Task: estimate the PBE0 result for Sr2GaTaO6 in I4/m.
Answer: average volume per atom 12.2 A^3/atom
As measured, it has a volume of 12.27 Å³/atom (298 K, diffraction).

Q: What does r2SCAN give for LaLiNi in Cmcm?
A: The formation enthalpy is -0.16 eV per atom.

Task: estimate the r2SCAN+rVV10 result for AgHg3Lu4 in I4/mmm.
Answer: average volume per atom 22.9 A^3/atom

Q: What does r2SCAN give for CuTiPS5 in P-1?
A: The formation enthalpy is -0.79 eV per atom.

Q: What does r2SCAN give for LaNi4As2 in P42/mnm?
A: The bulk modulus B is 142 GPa.

Task: estimate the phonons at Γ and the response to a field (r2SCAN+rVV10) result for Be4Te3Se in P-43m (temperature: 300, bands: hse06, carriers: electrons, doping: 19).
Answer: static dielectric constant εs (AMSET input) 8.1 and polar phonon effective energy ħω_eff 62 meV

Task: estimate the a photodiode's simulation (drift-diffusion, with HSE06's gap and AMSET on r2SCAN's bands) result for LaY7O12 in C2/c.
Answer: bandwidth (BW) as a photodiode 5.76 GHz, η × f_3dB 5.36 GHz, saturation photocurrent density 2187.8 A/cm² and QE at 213 nm 93 %

Q: What does Boltzmann equation in r2SCAN+U give for O9Ti2V4 in P-3c1?
A: The coherence fraction κC/κL at 300 K (r2SCAN+U, BTE) is 4.09 % and the mean relative phonon linewidth at 300 K (BTE, r2SCAN+U) is 1.04 %.

Task: estimate the r2SCAN result for CoNiV6 in Pm-3.
Answer: average volume per atom 12.4 A^3/atom

Q: What does r2SCAN give for SiTe4Zn2 in I-42m?
A: The r2SCAN Boltzmann-transport lattice thermal conductivity κl along the best-conducting direction at 300 K is 6.95 W/mK.

Q: What does r2SCAN+rVV10 give for a (001)-oriented β-divanadium pentoxide surface?
A: The IP is 9.09 eV.

Task: estimate the Boltzmann equation in r2SCAN result for LiSe2Y in R-3m.
Answer: mean phonon Γ/ω (r2SCAN, 300 K) 12.9 %

Q: What does HSE06, with r2SCAN's spin-orbit correction give for Ag3HgI3 in C2/m?
A: The calculated energy gap of the photodiode's absorbing layer is 2.17 eV.

Task: estimate the r2SCAN, at 300 K with vibrations result for ordered TiSn0.25Si0.75 in P2_1/m.
Answer: equilibrium volume at 300 K (r2SCAN + phonons) 16.31 A^3/atom

Task: estimate the r2SCAN result for Cd2O3Zn in Imm2.
Answer: r2SCAN Boltzmann-transport lattice thermal conductivity κl along the best-conducting direction at 300 K 12.30 W/mK

Q: What does r2SCAN+DMFT at 600 K with a fixed double counting give for FeGaMn in P3m1 (double counting: fixed, bands: r2scan, kelvin: 600)?
A: The change in resistivity ρ on lowering the assumed scattering rate from Γ to Γ/10 is 0.00 %, the DMFT power factor in the paramagnetic state at 600 K is 0.0 μW/(cm K²) and the paramagnetic DMFT electronic thermal conductivity at 600 K is 7.5 W/mK.

Q: What does r2SCAN give for a (30-31)-oriented Co5Y surface in P6/mmm?
A: The E_surf is 2.03 J/m^2.

Task: estimate the isotropic Eliashberg theory in r2SCAN result for AlOTi3 in Cmcm.
Answer: r2SCAN-based isotropic Migdal–Eliashberg critical temperature corrected for spin-orbit interaction where applicable 0.4 K

Task: estimate the r2SCAN result for the (311) surface of CaY2O4 in Fd-3m.
Answer: E_surf 1.37 J/m^2

Task: estimate the G0W0 with spin-orbit coupling result for Hf3N6W in Cmc2_1.
Answer: calculated Eg 2.64 eV

Q: What does r2SCAN give for K2P3Pd4 in I-4m2?
A: The relative width of the superconducting gap distribution on the Fermi surface in r2SCAN, with any spin-orbit coupling correction is 76 %, the clean-limit London penetration depth (r2SCAN, with any spin-orbit correction) is 98 nm, the ξ_clean (r²SCAN, incl. spin-orbit coupling correction, if any) is 12 nm, the electron–phonon coupling constant times mean square phonon energy (r2SCAN, including any spin–orbit correction) is 282 meV², the logarithmic average phonon frequency ω_log in r2SCAN, including any spin-orbit correction is 8.8 meV and the Jd (clean limit) is 88.41 MA/cm².

Q: What does r2SCAN+rVV10 give for the (001) surface of Ra2CoO3 in Immm (no spin)?
A: The IP is 1.59 eV.

Q: What does Boltzmann equation in r2SCAN+rVV10 give for Sn8Te7S in R3m?
A: The r2SCAN BTE mode-averaged phonon linewidth normalized by frequency at 300 K is 3.33 %.

Task: estimate the r2SCAN result for a (10-17)-oriented B2O6SrZr surface in R-3 (remark: perhaps lowered by a distortion).
Answer: E_surf 0.79 J/m^2